{"formula": "rock-salt lanthanum antimonide", "xc": "HSEsol", "atomic volume [A^3/atom]": 33.9, "lab value": "volume 34.35 Å³/atom (diffraction)"}
{"formula": "L21 SnTiCo₂", "xc": "r²SCAN", "atomic volume [A^3/atom]": 13.9, "lab value": "volume 13.91 Å³/atom (diffraction)"}
{"formula": "GaGd₄SbS₉", "sg": "Aea2, no. 41", "xc": "PBE0", "atomic volume [A^3/atom]": 22.6, "lab value": "volume 22.16 Å³/atom (293 K, diffraction)"}
{"formula": "β-Ga2O3", "sg": "C2/m", "xc": "r2SCAN+D3", "atomic volume [A^3/atom]": 10.4, "lab value": "volume 10.44 Å³/atom (273 K, diffraction)"}
{"formula": "B2 AgY", "xc": "revTPSS", "atomic volume [A^3/atom]": 23.4, "lab value": "volume 23.52 Å³/atom (diffraction)"}
{"formula": "InCl3", "sg": "C2/m", "xc": "HSE06", "atomic volume [A^3/atom]": 31.3}
{"formula": "tetraberyllium boride", "sg": "P4/nmm, no. 129", "xc": "revPBE", "atomic volume [A^3/atom]": 8.0, "lab value": "volume 8.00 Å³/atom (diffraction)"}
{"formula": "Li2TiGeO5", "sg": "P4/nmm", "xc": "GGA-PBEsol", "atomic volume [A^3/atom]": 10.7}
{"formula": "HoPt2", "sg": "Fd-3m", "xc": "optB86b-vdW", "atomic volume [A^3/atom]": 18.4, "lab value": "volume 18.19 Å³/atom (diffraction)"}
{"formula": "Ag8SnSe6", "sg": "Pmn21", "xc": "optB88-vdW", "remark": "it relaxed far from the starting structure", "atomic volume [A^3/atom]": 23.5, "lab value": "volume 22.80 Å³/atom (diffraction)"}
{"formula": "perovskite praseodymium scandate", "xc": "r2SCAN+D3", "atomic volume [A^3/atom]": 13.0, "lab value": "volume 13.01 Å³/atom (298 K, diffraction)"}
{"formula": "B2 GaRh", "xc": "vdW-DF-cx", "atomic volume [A^3/atom]": 13.6, "lab value": "volume 13.55 Å³/atom (diffraction)"}